First-principles data

cubic potassium hexabromoiridate(IV); MACE-MPA-0 (machine-learned potential) (remark: without LO-TO splitting); ω$_{max}$(Γ): 195 1/cm; vs experiment: highest zone-centre phonon 233 cm⁻¹ (295 K, infrared spectroscopy)
LaRu$_{2}$B$_{2}$ (space group Fddd); PBEsol (remark: without LO-TO splitting); ω$_{max}$(Γ): 744 1/cm
V2WFe (space group Fm-3m); SG4 (remark: without LO-TO splitting); ω$_{max}$(Γ): 277 1/cm
LaCo$_{2}$Zn$_{5}$ (space group Immm); PBEsol (remark: without LO-TO splitting); ω$_{max}$(Γ): 265 1/cm
TiWN (space group I41md); PET-MAD-S 1.6 (machine-learned potential) (remark: without LO-TO splitting); ω$_{max}$(Γ): 626 1/cm
NaIn2I3 (space group Immm); LDA (remark: without LO-TO splitting); ω$_{max}$(Γ): 147 1/cm
Hf2ZrRhAu2Al3 (space group Amm2); PBEsol (remark: without LO-TO splitting); ω$_{max}$(Γ): 361 1/cm
MoRh$_{4}$ (space group I4/m); PBEsol (remark: without LO-TO splitting); ω$_{max}$(Γ): 224 1/cm